When a (001)-oriented surface of niningerite (MgS) (7.8 Å thick film) is calculated with DFT-PBEsol, the calculated min. direct gap is 3.193 eV. We ran PBE0@PBE on hexagonal CdTe (10-10) (12.1 Å thick film) and found that its calculated min. direct gap is 2.543 eV. Experimentally, CdTe (P63mc) has a band gap of 1.47 eV (film, UV-Vis absorption).